DFT results

With TPSS, we obtain for a neutral carbon self-interstitial (C_i) in Nb2SC MAX phase [P6_3/mmc] (32-atom cell, μi = μi(pure element)) (remark: doubtful: it includes the strain energy of another functional's geometry) a formation energy of 3.8 eV.
Calculations on the (11-20) As2 In3 N1 surface [P3m1] (t_film = 4.0 Å) with GGA-PBE yield a valence band maximum below the vacuum level of 5.2 eV.
With LDA, we obtain for a (101) slab of yttrium oxychloride (YOCl) [P4/nmm] (t_film = 6.6 Å) a mean nearest-neighbour (NN) spacing of 2.319 Å, a z_max − z_min of the slab's atomic positions of 7.017 Å and a shortest interatomic distance of 2.133 Å.
Calculations on a two-dimensional crystal of ordered As2Se0.5S2.5 with GGA-PBE yield an EA of 3.8 eV.
With PBE+U, we obtain for Cu1 O3 Os1 [R-3c] a calculated band-gap energy of 0.0 eV.
Calculations on a two-dimensional crystal of Mo1 S1 Te1 [R3m] (2 monolayers) with PBE+D3(BJ) (remark: doubtful) yield a valence band maximum below the vacuum level of 5.8 eV.
Calculations on the (001) NaCl-type tin selenide surface (t_film = 12.0 Å) with GGA-PBEsol yield an EA of 3.6 eV. In the lab, SnSe (orthorhombic (GeS-type, Pnma)) shows an electron affinity of 4.03 eV ((100) face, photoemission plus optical absorption).
With PBEsol+D3(BJ), we obtain for the (100) Al1 As1 Ga2 Sb2 surface [Imm2] (t_film = 8.6 Å) a calculated band-gap energy of 0.5 eV.